1. Ga2PSb (I-42d), (110) surface, 8.2 Å film: HISS calculated Eg^dir 2.254 eV
2. SnGe4Se2Te3 (R3m), (11-20) surface, 4.1 Å film: DFT-PBEsol calculated Eg^dir 0.576 eV
3. (110)-oriented In2GaAlS6 surface (C2/c), film thickness 8.3 Å: r²SCAN+rVV10 calculated Eg^dir 2.127 eV
4. (010)-oriented CsNa2H2F surface (Immm), film thickness 6.9 Å: hybrid DFT (HSE06) calculated Eg^dir 4.054 eV
5. MgSbSe2Br (C2/m): DFT (r2SCAN) calculated Eg^dir 1.986 eV
6. Al2BP3, slab cut parallel to the (100) plane, ~7 Å thick, indexed on the ordered crystal's axes: DFT-PBEsol calculated Eg^dir 0.796 eV
7. Na2MgSnSe4 (I-4), (100) surface, 13.8 Å film: HISS calculated Eg^dir 2.968 eV
8. (010)-oriented SnGe5 surface (P21/m), slab thickness 4.1 Å, H-passivated: vdW-DF2 calculated Eg^dir 1.849 eV
9. (100)-oriented barium zinc oxysulfide surface (Pca21), film thickness 15.6 Å: HSEsol (remark: doubtful: differences from other cells or methods may come from unequal k-meshes, smearings or other settings) calculated Eg^dir 3.051 eV
10. (010)-oriented LiPoO2Br surface (P21/m), film thickness 8.2 Å: BEEF-vdW calculated Eg^dir 2.782 eV
11. uranyl metaborate (C2/c), atomically thin sheet, thickness of 2 layers: rVV10 calculated Eg^dir 2.446 eV
12. (100)-oriented AgZnPS4 surface (I-4), film thickness 14.2 Å: DFT-PBEsol calculated Eg^dir 2.316 eV [experimental value: bulk AgZnPS4 (Pna21): band gap 2.76 eV (powder, optical gap)]
13. (010)-oriented ScAgTe2O8 surface (Cmmm), film thickness 7.1 Å: HSEsol calculated Eg^dir 1.039 eV
14. Cu2InAlS4 (I-42m), (100) surface, 8.1 Å film: DFT (r2SCAN) calculated Eg^dir 0.942 eV
15. AgSnCl3 (R-3), (0001) surface, 12.0 Å film: HSE12s calculated Eg^dir 4.045 eV
16. IrBiTe (P213): DFT-PBEsol calculated Eg^dir 0.831 eV